Computed values

crystal  space group  system  method  remark  result  lab value
tetragonal Co3Ni3Cd2C2 (cobalt nickel cadmium carbide)  P4mm  +0.5% biaxial strain in the (110) plane  PET-OMat-S (machine-learned potential)  -  mean atomic volume 11.4 Å^3/atom  -
tetragonal LaLuAl2O6 (lanthanum lutetium aluminum oxide)  I-42m  +2.4% biaxial strain in the (100) plane, other dimensions held  PBEsol  -  mean NN distance 2.018 Å; shortest O nearest-neighbour distance 1.918 Å; largest O–ligand distance in the first coordination shell 1.937 Å  -
tetragonal PbSn5O6 (lead tin oxide)  P4mm  +3% biaxial strain in the (001) plane  rev-vdW-DF2  doubtful  energy relative to the unstrained structure 14.17 meV/atom  -
cubic Y2MnSe4 (yttrium manganese selenide)  Fd-3m  on the lattice of Y2ZnSe4  revPBE  -  highest spin magnetic moment among all atomic sites 4.192 μB  -
trigonal ZrCrN2 (zirconium chromium nitride)  P-3m1  -  PBE  not the ground state  net spin moment 0.59 μB per atom  -
GaIn3N4  Pm  -  PBE  -  mean bond length between the In site and its 4 nearest neighbours 2.175 Å  -
monoclinic ordered IrGe0.5Si0.5  P21/m  -  PBE  -  mean atomic volume 15.3 Å^3/atom  -
SbGa2P2As  Imm2  -  PET-MAD-S 1.6 (machine-learned potential)  -  ΔE_f -0.05 eV atom⁻¹  -
trigonal Ge2Al2Te5  P-3m1  -  rev-vdW-DF2  -  ΔE_f -0.25 eV atom⁻¹  -
monoclinic Ge2Bi2Te5  Cm  +1.6% biaxial strain in the (001) plane  PBE  -  energy relative to the unstrained structure 3.706 meV/atom; average of the two in-plane principal stresses (tension taken as positive) 1.142 GPa  -
C54 TiSi2  -  -  PBEsol  -  mean atomic volume 13.9 Å^3/atom  volume = 14.14 Å³/atom (diffraction)
cubic Cs2SBrF6  Fm-3m  -  PET-MAD-S 1.6 (machine-learned potential)  -  ΔE_f -2.01 eV atom⁻¹  -
monoclinic ordered Hf0.5Zr0.5Se2  C2/m  +1.5% biaxial strain in the (100) plane, other dimensions held  PBE+D3(BJ)  -  lowest zone-center optical phonon frequency (negative if imaginary) 56.14 cm-1  -
HfSSe  -  sheet  PBE  -  EA 5.65 eV  -
rhombohedral ordered SnSi2.5Ge2.5C  R3m  -1% uniaxial strain along [0001]  PBE  -  mean atomic volume 20.3 Å^3/atom  -
anatase-type ZrO2  -  -  revTPSS  -  mean atomic volume 14.5 Å^3/atom  ZrO2 (P21/c): volume = 11.88 Å³/atom (diffraction)
tetragonal Sr3Co2O5F2  I4/mmm  -  PBE+U  -  net spin moment 0.33 μB per atom  -
trigonal Hg2ZnCd3SSe5  P3m1  -  PBE  doubtful  G_VRH 13.33 GPa; aggregate Young's modulus Y (VRH) 36.45 GPa; C11 60.42 GPa; C12 39.90 GPa; C13 32.38 GPa; C33 82.05 GPa  -
monoclinic NbSiC2  Pm  +2.4% biaxial strain in the (001) plane  PBEsol  -  mean atomic volume 12.1 Å^3/atom  -
trigonal Co-Pt-Al compound CoPt3Al6  P3m1  -  PBE  doubtful: it includes the strain energy of another functional's geometry  ΔE_f -0.82 eV atom⁻¹  -
monoclinic IrNi3Si4 (iridium nickel silicide)  Pm  -  TPSS  doubtful: it includes the strain energy of another functional's geometry  ΔE_f -0.55 eV atom⁻¹  -
TiO2  P42/nmc  on the lattice of HfO2  r2SCANh  -  calculated bandgap 2.95 eV  unstrained TiO2 (anatase, I41/amd): band gap = 3.2 eV (bulk value)
rhombohedral Ba3Sn3SiGe2  R32  -  PBE+D3  -  density of states within about 0.2 eV of the Fermi energy 0.479 states/eV per atom  -
fluorite-type SrCl2  Fm-3m  started as fluorite  PBE+D3(BJ)  -  ΔE_f -2.65 eV atom⁻¹  formation enthalpy = -828 kJ/mol, or -2.86 eV/atom (standard enthalpy, from Born-Haber cycle data)
hexagonal Ca3ReH7 (calcium rhenium hydride)  P63/mmc  -  PBE  -  effective mass of electrons 0.92 mₑ  -
ordered NbMoS2.5Se1.5  -  2D sheet  rSCAN  -  work function Φ 5.98 eV  -
orthorhombic WMo2VS8 (tungsten molybdenum vanadium sulfide)  Imm2  -  GFN1-xTB (tight binding)  doubtful: it relaxed to a cell whose proportions differ from the given one's by over 8%  mean atomic volume 16.9 Å^3/atom  -
rhombohedral NaBiZr2O6 (sodium bismuth zirconium oxide)  R3  at 4 GPa  LDA  -  mean atomic volume 12.8 Å^3/atom  -
orthorhombic W2MoO9 (tungsten molybdenum oxide)  Cmmm  -3% biaxial strain in the (010) plane  HSE06@PBE  -  calculated bandgap 1.90 eV  -
tetragonal Ta-Ni compound TaNi2  I4/mmm  +2.25% biaxial strain in the (100) plane  PBE  without LO-TO splitting  highest phonon wavenumber at q = 0 (without LO–TO splitting) 228 cm-1  -
orthorhombic ordered TaW1.5Mo0.5  Cmm2  -  PBEsol  -  ΔE_f -0.04 eV atom⁻¹  -
hexagonal B2NP  P-6m2  -  rVV10  -  lowest zone-center optical phonon frequency (negative if imaginary) -178.0 cm-1  -